| crystal | space group | system | method | result | experiment |
|---|---|---|---|---|---|
| Pt2Mo-type VNi2 | - | - | PBEsol | average volume per atom 11.0 Å3/atom | volume 11.57 Å³/atom (diffraction) |
| Sc2C3N6 | #12 | - | PET-OMAD-S (machine-learned potential) | ΘD (elastic) 661.2 K | - |
| MoWO6 | P3 | 2 + 2 superlattice | LDA | average volume per atom 11.5 Å3/atom | - |
| PbSiGe6C2 | #44 | (1+1) SL | r2SCAN | density 6.409 g/cm³; ⟨dNN⟩ 2.250 angstrom; unit-cell edge length a 3.193 angstrom; length of lattice vector b 21.69 angstrom; c-axis lattice parameter 5.201 angstrom; average distance between Si and its 4 nearest neighbours 2.779 angstrom | - |